formula  symmetry  case  functional  remark  result  experiment
AlCo3  Fm-3m  -  DFT (PBEsol)  -  magnetic moment 1.00 μB/atom  -
CuPdEu2P2  P-6m2  constrained to the Ca2PdCuP2 lattice  r2SCAN meta-GGA  -  lowest optical phonon at the zone centre (negative if imaginary) 83.70 cm⁻¹  -
ordered ScSe0.5S0.5  R3m  -  r2SCAN meta-GGA  -  density of states within about 0.4 eV of the Fermi level 0.325 states/eV per atom  -
InZnAsSe  R3m  (0001) plane strained biaxially by -0.5%  HSE06 hybrid DFT  -  computed band gap 0.97 eV  -
zinc-blende MgSe  F-43m  (001) plane strained biaxially by +2.4%  r2SCAN meta-GGA  -  energy relative to the unstrained cell 4.132 meV/atom; mean in-plane stress, positive in tension 1.029 GPa  -
GaHf3N2  Immm  -  DFT (PBEsol)  -  formation energy -1.10 eV/atom  -
PtZrHfS6  P3m1  -  DFT-LDA  -  volume 19.8 Å³/atom  -
ordered Ga0.5In0.5F2  C2/c  -  HSE03+SOC  -  computed smallest direct gap 3.032 eV  -
HgCs2ClBr3  Immm  -  r2SCAN meta-GGA  -  computed smallest direct gap 2.465 eV  -
PtCsRbF6  P312  -  HSE06 hybrid DFT  -  computed band gap 4.99 eV  -
ordered Hf0.5Zr0.5O2  I-4m2  external pressure of 10 GPa  r2SCAN meta-GGA  -  change in volume -4.694 %  -
Mn2Ca3O5  Immm  -  PBEsol+DMFT  -  largest lasting moment of a d shell in the paramagnet 4.210 μB; largest instantaneous moment of a d shell 4.307 μB  -
SnTiZrS6  P3m1  ε_[11-20] = +2%, uniaxial  TPSSh  -  computed smallest direct gap 1.084 eV  -
AlCuSiSe4  I-4  -  DFT (PBEsol)  -  long-wavelength refractive index (mean over directions) 2.800  -
AlIn2As3  Cm  -  DFT (PBEsol)  -  mean distance from the As site to its first shell of neighbours 2.980 Å  -
Cu4TaMg  F-43m  -  r2SCAN-L  -  density of states within about 0.2 eV of the Fermi level 0.678 states/eV per atom  -
fluorite-type Al2Pt  -  ε_[001] = -2.4%, uniaxial  HSE06 hybrid DFT  -  computed band gap 0.00 eV  unstrained Al2Pt (Fm-3m): band gap 0 eV (a metal, no gap)
SnGeSi4  P3m1  -  PBE0-1/3  -  computed smallest direct gap 2.007 eV  -
Li2HgS2  I4/mmm  -  SCAN  -  electron effective mass 0.41 m_e  -
In2CdGeSb4  I-42m  -  r2SCAN meta-GGA  -  formation energy -0.12 eV/atom  -
ordered In0.875Al0.125P  F-43m  -  M06-HF  -  computed band gap 6.01 eV  -
GaSb  -  -  DFT (PBEsol)  -  shear modulus (Hill average) 30.54 GPa; Young's modulus (Hill average) 76.49 GPa; elastic constant C11 80.20 GPa; elastic constant C12 37.07 GPa; elastic constant C44 38.57 GPa; Poisson's ratio (Hill average) 0.252  shear modulus 34.2 GPa (isotropic average of measured elastic constants), Young's modulus 76 GPa (cubic, 298 K), C11 88.3 GPa, C12 40.4 GPa (cubic, 298 K), C44 43.3 GPa (single crystal, 298 K, adiabatic), Poisson's ratio 0.31 (zincblende)
AlGa5P2As4  R3  -  r2SCAN+D3(BJ)  -  computed smallest direct gap 1.293 eV  -
Ta2Co  I4/mcm  -2% biaxial strain in the (001) plane  PET-OMAD-S (machine-learned potential)  -  energy relative to the unstrained cell 13.33 meV/atom; mean in-plane stress, positive in tension -7.279 GPa  -
HfSe  P63/mmc  constrained to the TiSe lattice  AM05+SOC  -  density of states within about 0.2 eV of the Fermi level 0.300 states/eV per atom  -
GaInAg2SSe3  P1  -  DFT-LDA  -  volume 24.3 Å³/atom  -
Cs4Li4PoTe3  I4mm  -  optB88-vdW  doubtful: it includes the strain energy of another functional's geometry  formation energy -1.14 eV/atom  -
CuTa5  P4/mmm  -  DFT (PBEsol)  -  density 16.10 g/cm³; mean distance to the nearest neighbour 2.771 Å; lattice constant a 3.288 Å; lattice constant c 9.236 Å; mean distance from the Cu site to its 8 nearest neighbours 2.726 Å  -
Sr2RuGa  R3m  -  MS-PBEl  -  density of states within about 0.2 eV of the Fermi level 0.802 states/eV per atom; mean Fermi velocity 3.794 10⁵ m/s  -
Ga2Mo2LaC  P4/mmm  -  vdW-DF3-opt2  -  formation energy -0.39 eV/atom  -
MgTe  R3m  (0001) plane strained biaxially by -0.5%  HSE06 hybrid DFT  -  computed band gap 3.30 eV  unstrained MgTe (phase not stated): band gap 3.5 eV (approximate value)
TiAs  P-6m2  (0001) plane strained biaxially by -3%  WC  -  computed band gap 0.00 eV  unstrained TiAs (P63/mmc): band gap 0 eV (metallic, no gap)